First-principles data

Q: What does r²SCAN+rVV10 give for cuprous selenide in P21/c?
A: The ΔHf is -0.12 eV atom⁻¹.
As measured, it has a formation enthalpy of -59.31 kJ/mol (powder, 298.15 K, calorimetry).

Q: What does r²SCAN+rVV10 give for K2HgTe in Fm-3m?
A: The ΔHf is -0.91 eV atom⁻¹.

Q: What does DFT-r2SCAN give for Hf6MoZn5 in Cmmm?
A: The ΔHf is -0.25 eV atom⁻¹.

Q: What does DFT-r2SCAN give for InMoS2 in R3m?
A: The ΔHf is -0.68 eV atom⁻¹.

Task: estimate the DFT-HSE06 result for BaLaNb2O3N3 in P1.
Answer: ΔHf -2.15 eV atom⁻¹

Q: What does DFT-r2SCAN give for NaLiGeP2 in P2/m?
A: The ΔHf is -0.44 eV atom⁻¹.

Task: estimate the DFT-r2SCAN result for CeMgSbN in P4/nmm.
Answer: ΔHf -1.13 eV atom⁻¹

Q: What does DFT-HSE06 give for lutetium mononitride in F-43m?
A: The ΔHf is -1.58 eV atom⁻¹.
Measurements on LuN (NaCl type, Fm-3m) find a formation enthalpy of -72.2 kcal/mol.

Q: What does DFT-r2SCAN give for PrAc2RhO7 in Cmcm?
A: The ΔHf is -2.72 eV atom⁻¹.

Task: estimate the DFT-r2SCAN result for SnRe2O6 in P42/mnm (ISPIN = 1).
Answer: ΔHf -1.50 eV atom⁻¹

Task: estimate the DFT-r2SCAN result for SrPt2AuO6 in Cmmm.
Answer: ΔHf -1.04 eV atom⁻¹

Q: What does DFT-HSE06 give for TlBa2TaO6 in Fm-3m?
A: The ΔHf is -2.48 eV atom⁻¹.

Task: estimate the DFT-r2SCAN result for Hf3B4Se in P-6m2.
Answer: ΔHf -1.07 eV atom⁻¹

Task: estimate the DFT-r2SCAN result for ZrWGe in P4/nmm.
Answer: ΔHf -0.47 eV atom⁻¹

Task: estimate the DFT-r2SCAN result for Hf4CN3 in R-3m.
Answer: ΔHf -1.72 eV atom⁻¹

Q: What does DFT-r2SCAN give for Ir2TeO6 in P42/mnm?
A: The ΔHf is -0.85 eV atom⁻¹.

Q: What does DFT-r2SCAN give for Au2In3 in P-3m1?
A: The ΔHf is -0.23 eV atom⁻¹.

Task: estimate the DFT-r2SCAN result for La3Rh6Sb5 in Pmmn.
Answer: ΔHf -0.92 eV atom⁻¹

Task: estimate the r²SCAN+rVV10 result for Ti2Te in P4/nmm.
Answer: ΔHf -0.53 eV atom⁻¹

Q: What does DFT-HSE06 give for GeB2O5 in P1?
A: The ΔHf is -2.14 eV atom⁻¹.

Task: estimate the DFT-r2SCAN result for ZrGe2O6 in P42/mnm.
Answer: ΔHf -2.35 eV atom⁻¹

Q: What does r²SCAN+rVV10 give for BaScSb in P4/nmm?
A: The ΔHf is -0.98 eV atom⁻¹.

Task: estimate the r²SCAN+rVV10 result for Si2O3Se in Ima2.
Answer: ΔHf -2.35 eV atom⁻¹

Task: estimate the DFT-r2SCAN result for Mg16Cr3S19 in R-3m.
Answer: ΔHf -1.54 eV atom⁻¹